Calculated properties

tetragonal KLaHf2O6 in I-42m, #121, uniaxially strained by +3% along [001], zero transverse strain | PBEsol (remark: without LO-TO splitting) | highest optical phonon frequency at Γ: 761 cm^-1
trigonal HgZnBiI in P3m1, #156 | PBE+D3(BJ) | atomic volume: 35.4 Å3/atom
orthorhombic strontium chloride in Pnnm, #58 | r2SCAN+D3(BJ) | calculated Eg: 6.06 eV [measured: SrCl2 (Fm-3m): band gap = 7.5 eV (Cl K and L2)]
hexagonal MoRu in P-6m2, #187, +2.4% equibiaxial strain in (0001) | PBEsol | calculated Eg: 0.00 eV [measured: unstrained Mo0.5Ru0.5 (alloy): band gap = 0 eV (a metal, no gap)]
HfSnO4 in P-3m1, -2% biaxial strain in the (0001) plane | PBE+D3(BJ) | ε⊥ (normal to the (0001) plane): 1.309 %
hexagonal MoSSe in P-6m2, #187, under uniaxial strain of -1.6% in the [1-100] direction | HSE06@PBE | calculated Eg: 1.21 eV [measured: MoSSe (Janus 1H monolayer, P3m1): optical gap = 1.75 eV (monolayer, 77 K, photoluminescence)]
tetragonal Sr2RuNbO6 in P4/mcc, #124 | MACE-MPA-0 (machine-learned potential) | formation enthalpy: -2.50 eV/atom
orthorhombic Fe3CoB4 in C222, #21 | PBEsol | density: 7.221 g/cc | mean distance to the closest neighbouring atom: 1.949 Å | a: 4.106 Å | unit cell dimension b: 14.69 Å | unit-cell parameter c: 4.113 Å
cubic cadmium telluride in Fm-3m, #225, at the lattice parameters of SnTe | WC | total density of states (TDOS) at EF: 0.584 states/eV per atom | mean Fermi speed: 4.581 10⁵ m/s
Hf2Zr3N5 in R-3m, -2.4% uniaxial strain along [1-100] | PET-OMAD-S (machine-learned potential) | atomic volume: 11.5 Å3/atom
InGa2N3 in P3m1 | LDA | atomic volume: 12.3 Å3/atom
orthorhombic MgCoO2 in Pmn21, #31 | rigid-ion Morse (force field) (remark: not the ground state) | K0: 117 GPa
hexagonal CuNiS2 in P-6m2, #187 | MACE-MPA-0 (machine-learned potential) | formation enthalpy: -0.20 eV/atom
cubic indium monosulfide in Fm-3m, #225 | r2SCAN | density of electronic states g(E) within roughly 0.2 eV on either side of the Fermi level: 0.469 states/eV per atom
hexagonal MoNbN2 in P-6m2, #187, under uniaxial strain of +0.8% in the [0001] direction | PBE | density of electronic states g(E) within roughly 0.2 eV on either side of the Fermi level: 0.486 states/eV per atom | mean Fermi speed: 3.722 10⁵ m/s | E(ε) − E(0): 1.062 meV atom⁻¹ | uniaxial stress (tension positive): 4.101 GPa
PrMn2C2 in Fddd | PBE | atomic volume: 12.2 Å3/atom